Simulation summary

NbMoS2Se2 [Cm], sheet, 2 layers / r2SCAN+D3(BJ)-ATM (remark: doubtful) / vacuum work function 5.72 eV
tetradymite-type Sb2SeTe2, silver atom occupying an antimony lattice site, site fraction 1/14 / HSE06+D3(BJ) (remark: doubtful: the k-mesh, or the interpolation on it, may be too coarse) / calculated largest gap near EF 0.410 eV; vs experiment: undoped Sb2SeTe2 (R-3m): band gap = 0.34 eV (296 K, optical transmission)
MoV4(0001) surface [R-3m, #166], 17.4 Å slab / DFT-PBEsol / average DOS within approximately ±0.2 eV of the Fermi level 1.498 states/eV per atom
Cu2GeS2Te [Imm2, #44], phosphorus atom occupying a sulfur lattice site, site fraction 1/10 / DFT (LDA) (remark: doubtful: it includes the strain energy of another functional's geometry) / substitutional energy 1.27 eV
MoWTl2O8 [Immm] / DFT-r2SCAN / volume 13.2 Å³ per atom
Sr4Ca3Zn2 [C2/m], (010) surface, 4.2 Å film / DFT-r2SCAN / surface energy σ 0.47 J/m^2
La4SbSe2S [Imma], (110) surface, 12.2 Å film / DFT-r2SCAN / mean nearest-neighbour (NN) spacing 2.986 Å / distance between the top and bottom atomic planes of the slab 9.892 Å / shortest interatomic distance 2.840 Å
B2PAs [I-42d, #122] / GLLB-SC / calculated band gap Eg 1.73 eV
CaMgAg4Au [I-4m2] / BEEF-vdW / volume 21.0 Å³ per atom
MnTe2S6 [C2/m, #12] / DFT-HSE06 / net magnetic moment μ 0.33 μB/atom
Mo4Nb3 [R3m, #160], neutral niobium vacancy (site 3 of 3), 28-atom simulation cell, Mo-rich chemical potentials / DFT-PBEsol / E_f 3.85 eV
Ga2In3Sc3N8 [C2/m, #12], neutral nitrogen vacancy (site 1 of 5), 48-atom simulation cell / DFT-HSE06 / calculated largest gap near EF 1.690 eV / calculated E_LUMO − E_HOMO 0.000 eV
InScYN3 [Imm2, #44], neutral indium vacancy, 30 atoms per supercell, pure elements as reference / DFT (LDA) (remark: doubtful: it includes the strain energy of another functional's geometry) / E_f 5.13 eV
InSbTe2(11-20) surface [R3m, #160], 8.6 Å slab / sX-LDA / calculated band gap Eg 0.61 eV
Mg2BiPO6 [Cmcm] / DFT-r2SCAN / E_form -2.55 eV/atom
Ti5VC3N3 [Pm], Cl substituting for N (next to 5 Ti and 1 V), 1 in 6 / mBEEF / average DOS within approximately ±0.4 eV of the Fermi level 0.352 states/eV per atom